crystal; symmetry; system; experiment; functional; remark; result
orthorhombic MgZn2Ge3; Cmmm, orthorhombic; -; -; DFT-PBEsol; -; V/N 17.2 Å³ per atom
rhombohedral ScZn3InO6; R3m, rhombohedral; at p = 4 GPa; -; DFT-HSE06; -; calculated band gap 3.13 eV
cubic Cs3AgBr4; Pm-3m, cubic; -; -; DFT-PBEsol; doubtful: the cell and its end members may not have kept one structure; alloy formation enthalpy from the Fm-3m parent compounds AgBr and CsBr 180.3 meV/atom
trigonal SrTa2O6; P-31m, trigonal; -; SrTa2O6 (Pnma): volume = 13.12 Å³/atom (diffraction); DFT-r2SCAN; -; V/N 14.5 Å³ per atom
tetragonal Al2CTe; I-42d, tetragonal; -; -; DFT-PBEsol; -; V/N 18.5 Å³ per atom
tetragonal Ge13C; I-4m2, tetragonal; -1% equibiaxial strain in (001); -; DFT-PBEsol; -; "average DOS within approximately ±0.4 eV of the Fermi level 0.103 states/eV per atom; energy difference ΔE with respect to the unstrained lattice 1.761 meV/atom; average in-plane stress (tensile positive) -1.393 GPa"
hexagonal Nd2Ni2GeSi; P-6m2, hexagonal; -; -; DFT-r2SCAN; -; net spin moment 1.11 μ_B/atom
tetragonal Sr5EuMg2Ag4; I4/mmm, tetragonal; -; -; SevenNet-l3i5 (machine-learned potential); -; V/N 32.9 Å³ per atom